DFT results

ScNaTe2 (space group R3m) by PBEsol → computed band gap 0.65 eV; vs measured: ScNaTe2 (R-3m): band gap 1.2 eV (powder, optical absorption)
PbAs2S4 (space group R-3m) by rVV10 → harmonic mean of the directional hole effective masses 1.083 m_e, arithmetic mean of the Voigt and Reuss shear moduli 20.81 GPa, modulus of elasticity (Hill average) 54.02 GPa, elastic stiffness c11 84.55 GPa, elastic stiffness c12 48.10 GPa
CdMgZnSSe2 (space group Cc), -0.75% uniaxial strain along [010] by r2SCAN → static dielectric constant κ 8.4
GaPS3Se (space group P1) by r2SCAN → unit cell dimension a 5.612 Å, lattice constant b 5.718 Å, c 5.949 Å, theoretical density 3.199 g/cc, average nearest-neighbour interatomic distance 2.121 Å, avg. distance from P to its 4 NNs 2.094 Å